La2Mo3O12 (C2/c): calculated and measured properties

### Density
| source | value | notes |
|---|---|---|
| HSE06 | 4.82 g/cm³ | calculated |
| r²SCAN+U | 4.87 g/cm³ | calculated |
| r2SCAN | 4.87 g/cm³ | calculated |
| r²SCANh | 4.89 g/cm³ | calculated |
| experiment | 4.77 g/cm³ | 289 K |

### Band gap
| source | value | notes |
|---|---|---|
| r²SCANh | 4.95 eV | calculated |
| PBE0 | 5.87 eV | calculated |
| r2SCAN | 4.03 eV | calculated |
| r²SCAN+U | 4.07 eV | calculated |
| HSE06 | 5.10 eV | calculated |
| DD-r²SCANH with spin-orbit coupling | 6.24 eV | calculated |
| experiment | 3.6 eV | crystalline La2Mo3O12 with isolated MoO4 tetrahedra, powder, diffuse reflectance |

### Formation energy
| source | value | notes |
|---|---|---|
| HSE06 | -2.561 eV/atom | calculated |
| r²SCANh | -2.723 eV/atom | calculated |
| r2SCAN | -2.736 eV/atom | calculated |
| r²SCAN+U | -2.639 eV/atom | calculated |
| experiment | -4324 kJ/mol, or -2.636 eV/atom | formation enthalpy, monoclinic |

### Volume
| source | value | notes |
|---|---|---|
| HSE06 | 15.34 Å³/atom | calculated |
| r²SCAN+U | 15.2 Å³/atom | calculated |
| r²SCANh | 15.13 Å³/atom | calculated |
| r2SCAN | 15.2 Å³/atom | calculated |
| experiment | 15.21 Å³/atom | diffraction |